Formula	Space group	System	Functional	Remark	top zone-centre optical mode [cm^-1]	observed
TiNbC2	P-3m1	-	r²SCAN	without LO-TO splitting	662	-
B2 YZn	-	-	PET-OMAD-S (machine-learned potential)	without LO-TO splitting	148	-
wurtzite zinc oxide	-	P = 12 GPa	GGA-PBEsol	without LO-TO splitting	589	ZnO (P63mc) at ambient pressure: highest zone-centre phonon 551.7 cm⁻¹ (single crystal, 10 K, inelastic neutron scattering)
Sc3BTl	Pm-3m	-	PET-OMAD-S (machine-learned potential)	without LO-TO splitting	439	-
W3Ta	P42/mmc	-	EAM (force field)	without LO-TO splitting	263	-
potassium azide (KN3)	R-3m	-	SevenNet-l3i5+D3(BJ) (machine-learned potential)	without LO-TO splitting	2183	KN3 (I4/mcm): highest zone-centre phonon 2030 cm⁻¹ (powder, IR spectroscopy)
InAuPdGe	P3m1	-	SevenNet-0 (machine-learned potential)	doubtful: it relaxed to a cell whose proportions differ from the given one's by over 8%; without LO-TO splitting	164	-
rocksalt hafnium carbide	Fm-3m	P = 4 GPa	r²SCAN	without LO-TO splitting	435	-
AlBNAs	R3m	(10-10)-plane biaxial strain: +1.6%	GGA-PBEsol	without LO-TO splitting	826	-
HfSiC2	P-4m2	-	LAK	without LO-TO splitting	771	-
LaMgBN	P4/nmm	-	r²SCAN	without LO-TO splitting	1064	-
Sc3AgN	Pm-3m	-	GGA-PBEsol	without LO-TO splitting	440	-
WTiC	R3m	-	SevenNet-l3i5 (machine-learned potential)	without LO-TO splitting	552	-
TaNbMoC2	R3m	-	GGA-PBEsol	without LO-TO splitting	642	-
β-lead dioxide	-	P = 1.5 GPa	GGA-PBEsol	without LO-TO splitting	627	PbO2 (P42/mnm) at ambient pressure: highest zone-centre phonon 653 cm⁻¹ (Raman)
NiRu	P4/mmm	-	GGA-PBEsol	without LO-TO splitting	243	-